With HSE06, we obtain for KRb₃Pt₂H₄ in P4̄m2, no. 115 (-0.8% uniaxial strain along [100]) a calculated band gap of 2.81 eV.

Calculations on HfAs in P4/nmm with PBEsol yield a calculated band gap of 0.00 eV.

Calculations on KNaTiF6 in P312 (+3% biaxial strain in the (10-10) plane, other dimensions held) with LDA yield a calculated band gap of 4.97 eV.

Calculations on SO₂ in Fdd2, no. 43 with DD-r2SCANH yield a calculated band gap of 7.29 eV.

Calculations on Ag3TiF7 in R3m (+2% uniaxial strain along [11-20], other dimensions held) with PBEsol yield a calculated band gap of 1.37 eV.

Calculations on ordered Si₀.₅Ge₀.₅ in Amm2, no. 38 with B1WC yield a calculated band gap of 1.18 eV. As measured, Si0.5Ge0.5 (alloy, amorphous) has an optical gap of 1.43 eV (film, hydrogenated a-Si,Ge:H, about 50 at.% Ge, magnetron sputtered, Tauc plot).

With HSE06, we obtain for Lu₆AlGaN₂ in Fm3̄m, no. 225 (on the lattice of Sc6AlGaN2) a calculated band gap of 0.00 eV.

With DD-RSH-CAM, we obtain for CuPS₃ in P4₂/mnm, no. 136 (at 6 GPa) a calculated band gap of 2.30 eV. Experiment gives CuPS3 (P42/mnm) at ambient pressure a band gap of 2.2 eV (298 K, UV-vis diffuse reflectance).

Calculations on ordered Sn₀.₅Si₀.₅O₂ in Cmmm, no. 65 with r2SCANh yield a calculated band gap of 3.94 eV.

With optB86b-vdW, we obtain for Si₇C in Amm2, no. 38 (+3.38% shear strain between [100] and [001]) a calculated band gap of 0.00 eV.

With HSE06, we obtain for In₄NPSbAs in I4̄, no. 82 a calculated band gap of 0.26 eV.

Calculations on La₄Ag₃Zn in P4/mmm, no. 123 (at 8 GPa) with optB88-vdW yield a calculated band gap of 0.00 eV.